{"formula": "RbSmGeSe4", "sg": "P212121", "xc": "DD-r2SCANH", "remark": "4f levels left out", "calculated band gap [eV]": 3.0, "experimental value": "band gap = 2.2 eV"}